We ran r2SCAN+rVV10 on CaLa4O2N3 (10-14) (No. 166) and found that its E_vac − E_F is 2.49 eV.
We ran r2SCAN on tetragonal caesium azide and found that its bulk modulus K is 18 GPa. Experimentally, it has a bulk modulus of 18 GPa (powder, 295 K, synchrotron XRD in a diamond anvil cell).
We ran r2SCAN+rVV10 on the (101) surface of BaBeTe2 (I-42d) and found that its surface energy σ is 0.52 J/m^2.
We ran r2SCAN+rVV10 on Zn3BeS4 (zinc beryllium sulfide) (No. 31) and found that its calculated density is 3.85 g cm⁻³, its energy above the convex hull of competing phases is 11 meV/atom and its crystal binding energy relative to isolated atoms is 3.68 eV per atom.
When FeAl (P21/m) (no spin) is calculated with r2SCAN, the calculated density is 5.90 g cm⁻³, the crystal binding energy relative to isolated atoms is 4.11 eV per atom and the Fermi-level density of states is 1.073 per eV per atom. When FeAl (Pm-3m) is measured, the density is 5.56 g/cm³.
When Ca2CuNbO6 (calcium copper niobium oxide) (No. 14) is calculated with r2SCAN, the V/N is 11.4 Å³ per atom.
When cristobalite-type boron arsenate (100) is calculated with r2SCAN, the surface energy σ is 0.66 J/m^2.
When HfNI (Pmmn) is calculated with optB86b-vdW, the total magnetic moment per atom is 0.00 Bohr magnetons per atom.
We ran a learned potential (on structures that it relaxed and DFT didn't) on TiO2 (Pmmn) (ion: H, by: interstitial, directions: 1) and found that its MLFF-predicted migration energy E_m of H_i along the easiest route is 0.78 eV.
When the (130) facet of Y3Ni2RhSb3 (yttrium nickel rhodium antimonide) (No. 44) (no spin) is calculated with r2SCAN, the E_vac − E_F is 3.78 eV.
We ran r2SCAN on Ni2GeSb (No. 51) and found that its calculated density is 8.40 g cm⁻³, its energy above the convex hull of competing phases is 30 meV/atom, its crystal binding energy relative to isolated atoms is 4.16 eV per atom and its Fermi-level density of states is 0.48 per eV per atom.
When LiGdOSe (P4/nmm) is calculated with HSE06, the theoretical smallest direct gap is 3.55 eV and the theoretical band-gap energy (incl. SOC) is 3.41 eV.